Simulation summary

sodium thioarsenate (space group Pmn2$_{1}$, No. 31) by HSE06 → volume 27 Å³ per atom
Zn$_{7}$Ga$_{3}$ (space group P-1, No. 2) by r2SCAN → volume 16 Å³ per atom
ZrRuCoAl (space group Imm2, No. 44) by HISS → volume 14 Å³ per atom
chalcopyrite zinc germanium arsenide by HSE06 → volume 23 Å³ per atom; vs experiment: volume = 22.40 Å³/atom (diffraction)
Ga$_{8}$P$_{4}$AsNSb$_{2}$ (space group Cm, No. 8) by PET-OMat-S (machine-learned potential) → volume 22 Å³ per atom
TiMn$_{4}$Al (space group F-43m, No. 216) by PBEsol → volume 12 Å³ per atom
Mg6SSe5 (space group C2/m) by HSE06 → volume 20 Å³ per atom
lutetium scandate (space group P6$_{3}$/mmc, No. 194) by SevenNet-l3i5+D3(BJ) (machine-learned potential) → volume 13 Å³ per atom
PdNiCu (space group I4mm) by MACE-MPA-0 (machine-learned potential) → volume 13 Å³ per atom
IrRuRh₃Pt₂ (space group Cm) by PBEsol → volume 14 Å³ per atom
Y$_{3}$Ag$_{2}$Al (space group C2/m, No. 12) by HISS → volume 24 Å³ per atom
IrPdGe (space group P4/nmm, No. 129) by PBEsol → volume 15 Å³ per atom
CeHg (space group Pm-3m, No. 221) by MACE-MPA-0 (machine-learned potential) → volume 28 Å³ per atom; vs experiment: volume = 27.61 Å³/atom (diffraction)
Y$_{4}$P$_{3}$Bi (space group Pm-3m, No. 221) by PBEsol → volume 24 Å³ per atom
Ti₂NbWCu₂ (space group P4mm) by PBEsol → volume 15 Å³ per atom
Ni$_{2}$CuIn (space group I-4m2, No. 119) by PET-OMat-S (machine-learned potential) → volume 13 Å³ per atom
Y$_{2}$RhAl$_{4}$Ge$_{2}$ (space group I4/mmm, No. 139) by SevenNet-0 (machine-learned potential) → volume 19 Å³ per atom
Ba3Ag2Au2In2 (space group Cm) by r2SCAN → volume 30 Å³ per atom
Li$_{2}$Mg$_{2}$BiAs (space group P-4m2, No. 115) by PET-OMAD-S (machine-learned potential) → volume 22 Å³ per atom
Ti$_{8}$MnFe$_{5}$Pd$_{2}$ (space group I4/mmm, No. 139) by SevenNet-0 (machine-learned potential) → volume 14 Å³ per atom
ZrWO$_{4}$ (space group I4$_{1}$/amd, No. 141) by r2SCAN+rVV10 → volume 10 Å³ per atom
TiIrSi (space group Pnma, No. 62) by SevenNet-l3i5 (machine-learned potential) → volume 15 Å³ per atom
CaY$_{2}$O$_{4}$ (space group Fd-3m, No. 227) by HSE06 → volume 16 Å³ per atom
Au$_{3}$Cu$_{2}$ (space group C2/m, No. 12) by EAM (force field) → volume 15 Å³ per atom
Ca$_{5}$Ir$_{3}$S$_{12}$ (space group P-62m, No. 189) by r2SCAN → volume 20 Å³ per atom
LuTeH (space group P-6m2, No. 187) by PBEsol → volume 18 Å³ per atom
Sc$_{9}$Bi$_{3}$CN$_{2}$ (space group P-3m1, No. 164) by r2SCAN+SOC → volume 18 Å³ per atom
Ag$_{2}$VPO$_{6}$ (space group C2/m, No. 12) by PBEsol → volume 12 Å³ per atom; vs experiment: volume = 12.33 Å³/atom (diffraction)
LaAg4Si2 (space group P2/m) by PET-OMAD-S (machine-learned potential) → volume 18 Å³ per atom
Sr$_{3}$LaNi$_{8}$ (space group R3m, No. 160) by r2SCAN → volume 17 Å³ per atom
Ni3PdAl4 (space group R3) by r2SCAN → volume 13 Å³ per atom
ordered Sr$_{1.5}$Ca$_{1.5}$Zn$_{2}$Ga (space group P3m1, No. 156) by MACE-MPA-0 (machine-learned potential) → volume 28 Å³ per atom